CaIrSn (P4/nmm); DFT-HSE06; density of states within about 0.2 eV of the Fermi level 0.380 states/eV per atom
LiY5S8 (I-4); DFT-r2SCAN; mean electron effective mass 0.68 electron masses
InPS4 (I-4), +1.5% uniaxial strain along [001], other dimensions held; DFT-HSE06; calculated band gap 3.55 eV [experiment: unstrained InPS4 (I-4): band gap 3.44 eV]
Cu2AsTe (P-6m2); mBEEF; density of states within about 0.2 eV of the Fermi level 0.449 states/eV per atom; mean Fermi velocity 7.864 10⁵ m/s
epsilon-In2S3, -1% biaxial strain in the (11-20) plane; MACE-MPA-0 (machine-learned potential); lowest optical phonon at the zone centre (negative if imaginary) 59.15 cm⁻¹
Al2Ga2As3Sb (Cmm2); DFT-PBEsol; bulk modulus 65 GPa
Li2H4O2BrI (Pmm2); mTASK; mean electron effective mass 0.50 electron masses
GeSiO4 (Cmmm), +2% biaxial strain in the (001) plane, other dimensions held; PET-MAD-S 1.6 (machine-learned potential); energy relative to the unstrained cell 10.91 meV/atom; mean in-plane stress, positive in tension 9.580 GPa
Cd2Zr (Fddd); DFT (LDA); volume 20.6 Å³ per atom
AuZn5 (P-62m), -1.5% biaxial strain in the (0001) plane; MACE-MPA-0 (machine-learned potential); energy relative to the unstrained cell 1.465 meV/atom; mean in-plane stress, positive in tension -1.016 GPa
PtSrGe2 (R-3m); DFT-r2SCAN; volume 21.8 Å³ per atom
Zn3Cd3SeTe5 (P3m1), +1% uniaxial strain along [0001]; r2SCANh; calculated band gap 1.23 eV
Mg3Cd4Se2Te5 (R3m); DFT-r2SCAN; density 4.802 g/cm³; mean distance to the nearest neighbour 2.730 Å; lattice constant a 4.518 Å; lattice constant c 77.37 Å; mean distance from the Cd site to its 4 nearest neighbours 2.787 Å
Cu2Ta (I4/mmm); DFT-PBEsol; formation energy 0.09 eV per atom
Al4InSb5 (I-4m2), -2.4% biaxial strain in the (001) plane, other dimensions held; DFT-PBEsol (remark: without LO-TO splitting); highest zone-center phonon frequency 347 cm⁻¹
RhFeSrP2 (I-4m2); DFT-HSE06; lowest optical phonon at the zone centre (negative if imaginary) 104.7 cm⁻¹
GaTi2Hf (P4/mmm); optB88-vdW; calculated band gap 0.00 eV
AuPt (R-3m); BEEF-vdW; volume 17.1 Å³ per atom
In6P5As (Pmm2); LAK (remark: doubtful: it includes the strain energy of another functional's geometry); formation energy -0.46 eV per atom
SrCsCO3F (P-6m2), +1.5% biaxial strain in the (11-20) plane, other dimensions held; GAM; mean electronic relative permittivity 2.470; long-wavelength refractive index (mean over directions) 1.571
beta-TiAl2O5, +1.5% biaxial strain in the (100) plane, other dimensions held; DFT-PBEsol; energy relative to the unstrained cell 5.544 meV/atom; mean in-plane stress, positive in tension 5.604 GPa
La2Cl3I3 (P-6); DFT-PBEsol; formation energy -2.13 eV per atom
AgPdRhTi (Pmmm); DFT-r2SCAN; lowest optical phonon at the zone centre (negative if imaginary) 81.79 cm⁻¹
Pb2RuSrO6 (R-3); BLYP; volume 15.9 Å³ per atom